At the PBEsol level, Li2VNbO6 [R-3] shows a formation energy of -2.5 eV/atom.
According to PBEsol, a 2D slab of MgMnBr4 has an ionisation energy of 5.9 eV.
At the PBEsol level, ordered Sc0.75Al0.25N [Cmmm] (uniaxial strain ε = +2% along [001]) shows a lowest zone-center optical phonon frequency (negative if imaginary) of 177.5 cm⁻¹.
In experiments on unstrained CoCl2 (R-3m), the ordered moment is 3 μB (for Co, neutron diffraction). At the LDA level, cobalt(II) chloride [P-3m1] (with the lattice vectors of CoBr2) shows a highest spin magnetic moment among all atomic sites of 2.430 μ_B.
Experimentally, WMnO4 (huebnerite, P2/c) has a density of 7.2 g/cm³ (mineral, from specific gravity). At the PBEsol level, WMnO4 [Cmmm] shows a density of 7.839 g/cm³, an average nearest-neighbor distance of 1.948 Å, an a-axis length of 6.483 Å, a lattice constant b of 6.773 Å, a c-axis lattice parameter of 2.922 Å and a mean W-site bond distance (CN = 6) of 1.966 Å.
According to r²SCAN, a 2D slab of TaMoSeTe3 (+0.5% in-plane uniaxial strain perpendicular to the shortest lattice vector) (remark: doubtful) has a workfunction of 5.1 eV.
At the PW91 level, InGaSe2 [P4/mmm] shows a D(E) averaged from about 0.2 eV below to about 0.2 eV above E_F of 0.435 states/eV per atom, a polycrystalline shear modulus in the Voigt-Reuss-Hill approximation of 19.00 GPa, a Young's modulus E in the Hill approximation of 50.87 GPa, a stiffness matrix element C11 of 75.22 GPa, a stiffness matrix element C12 of 37.84 GPa and a stiffness matrix element C13 of 41.73 GPa.
According to PBE+U, Li2MnV2O7 [Cmcm] has a magnetic moment per atom of 0.0 μ_B/atom.
According to PBE, a 2D slab of CdPbO2 (remark: doubtful) has an ionisation energy of 3.9 eV.
According to PBEsol, Hf2ZrNbO8 [Pmm2] (under biaxial strain of +1% in the (001) plane) has an a-axis length of 3.591 Å, a lattice constant b of 3.591 Å, a c-axis lattice parameter of 10.15 Å, a density of 8.489 g/cm³, an average nearest-neighbor distance of 2.067 Å and a shortest O–X distance (X in the first shell) of 2.048 Å.
According to TASK, Na3BrI2 [P-3m1] ((0001) biaxial strain, ε_∥ = +3%, ε_⊥ = 0) has a theoretical E_g^dir of 6.534 eV.
According to PBEsol, ordered In0.75Ga0.25Sb [Amm2] has a density of 5.654 g/cm³, an average nearest-neighbor distance of 2.739 Å, an a-axis length of 4.539 Å, a lattice constant b of 9.088 Å, a c-axis lattice parameter of 12.83 Å and a mean Sb-site bond distance (CN = 4) of 2.781 Å.